Compound; Space group; Case; Method; Remark; Result; experiment
Li2ScTaCo4; R-3m; -; MACE-MPA-0 (machine-learned potential); -; formation energy -0.01 eV per atom; -
B2 VRu; Pm-3m; biaxially strained by +2% in the (001) plane; DFT-PBE; without LO-TO splitting; highest zone-center phonon frequency 81 cm⁻¹; -
TaNbP2; Imm2; biaxially strained by +2.4% in the (010) plane; SevenNet-0 (machine-learned potential); -; lowest optical phonon at the zone centre (negative if imaginary) 106.1 cm⁻¹; -
LaYTi2O6; P4/mmm; -; RPBE; doubtful: it includes the strain energy of another functional's geometry; formation energy -2.88 eV per atom; -
Li2H2OS; Pm; -; MACE-MPA-0 (machine-learned potential); doubtful: it includes the strain energy of another functional's geometry; formation energy -1.10 eV per atom; -
Hf3SSe5; R3; -; rev-vdW-DF2; -; volume 24.4 Å³ per atom; -
CrTi3ZrN5; I4mm; -; r2SCAN+rVV10; -; net magnetic moment 0.25 μB per atom; -
Mg3Sb2P4; P-43m; -; DFT-PBE; -; volume 26.5 Å³ per atom; -
Nb3MoS8; Pmm2; +2% uniaxial strain along [001], other dimensions held; rev-vdW-DF2; -; "mean distance to the nearest neighbour 2.457 Å; shortest distance from Nb to its first shell of neighbours 2.463 Å; longest distance from Nb to its first shell of neighbours 2.500 Å"; -
β-HGaO2; -; -; DFT-PBEsol; -; calculated smallest direct gap 3.388 eV; HGaO2 (Pnma): band gap = 5.27 eV (film)
laffittite (AgHgAsS3); -; biaxially strained by -1.5% in the (001) plane; DFT-r2SCAN; -; "hole mass (harmonic mean over directions) 0.985 m_e; energy relative to the unstrained cell 2.355 meV/atom; mean in-plane stress, positive in tension -1.070 GPa"; -
perovskite TiFeO3; Pnma; +2% biaxial strain in the (100) plane; DFT-PBEsol; not the ground state; net magnetic moment 0.80 μB per atom; -
Bi3Te2Se; P3m1; biaxially strained by -2.4% in the (0001) plane; PBE+D3(BJ); -; "lattice constant a 4.249 Å; lattice constant c 24.09 Å; density 8.473 g/cm³; mean distance to the nearest neighbour 3.029 Å; shortest distance from Bi to its first shell of neighbours 2.884 Å; longest distance from Bi to its first shell of neighbours 3.241 Å"; -
Pb3Ti2SnO9; P4/mmm; -; optB88-vdW; -; mean electron effective mass 0.73 electron masses; -
Bi3TeSe2; P-3m1; biaxially strained by -1.5% in the (0001) plane; PBE+D3(BJ); -; "energy relative to the unstrained cell 3.341 meV/atom; mean in-plane stress, positive in tension -1.121 GPa"; -
In2GaAlO6; P-6m2; biaxially strained by +3.6% in the (0001) plane; MS2; -; calculated band gap 1.77 eV; -